Computed values

At the r²SCAN level, KInCl3 (P312) shows a volume of 36.0 Å³ per atom.
According to vdW-DF3-opt2, KCaF3 (potassium calcium fluoride) (Pnma) has a volume of 16.5 Å³ per atom.
At the PBEsol level, La5YIn2 (I4/mmm) shows a volume of 30.2 Å³ per atom.
According to r2SCAN+rVV10, RaSeCl6 (R-3m) has a volume of 26.9 Å³ per atom.
At the r²SCAN level, Lu2CoBe2B6 (Cmmm) shows a volume of 9.5 Å³ per atom.
At the PBE level, LiRh2Sn (Fm-3m) shows a volume of 14.9 Å³ per atom.
At the r2SCAN+rVV10 level, LuBi2S4Cl (C2/m) shows a volume of 23.6 Å³ per atom.
Experiment gives Ca2N (R-3m) a volume of 24.02 Å³/atom (298 K, diffraction). According to r2SCAN+rVV10, Ca2N (dicalcium nitride) (P63/mmc) has a volume of 24.0 Å³ per atom.
Experimentally, RhBi2 (P21/c) has a volume of 24.14 Å³/atom (diffraction). According to r²SCAN, RhBi2 (Pa-3) has a volume of 24.7 Å³ per atom.
According to r²SCAN, Sr2BeSi3 (P3m1) has a volume of 22.3 Å³ per atom.
Measurements on Ni3Bi2S2 (C2/m) find a volume of 18.28 Å³/atom (diffraction). According to r²SCAN, parkerite-type Ni3Bi2S2 has a volume of 18.4 Å³ per atom.
At the r²SCAN level, Sr4NiAu (Pmc21) shows a volume of 33.3 Å³ per atom.
According to HSE06, CsRbSn2O3 (R-3m) has a volume of 25.5 Å³ per atom.
At the r²SCAN level, Cu2GaRhO4 (R-3m) shows a volume of 11.3 Å³ per atom.
According to PBEsol, ZrW3Tc4 (Im-3m) has a volume of 15.3 Å³ per atom.
According to r2SCAN+rVV10, La3Sb (Pm-3m) has a volume of 30.7 Å³ per atom.
According to HSE06, NaIn(CO3)2 (R-3) has a volume of 11.4 Å³ per atom.
According to r²SCAN, AlGeSe (R-3m) has a volume of 25.0 Å³ per atom.
When Yb3AuIn3Ge2 (P-62m) is measured, the volume is 22.77 Å³/atom (293 K, diffraction). At the r²SCAN level, Yb3AuIn3Ge2 (P-62m) shows a volume of 22.8 Å³ per atom.
According to r²SCAN, Zr3Tl4 (P4/mbm) has a volume of 24.7 Å³ per atom.
According to r2SCAN+rVV10, LiLaBiSb (I4/mmm) has a volume of 27.4 Å³ per atom.
At the r²SCAN level, MoSi (P213) shows a volume of 14.3 Å³ per atom.
According to optB86b-vdW, TlGe3TeI5 (P3m1) has a volume of 34.9 Å³ per atom.
At the r2SCAN+rVV10 level, LaLuN2 (R-3m) shows a volume of 15.7 Å³ per atom.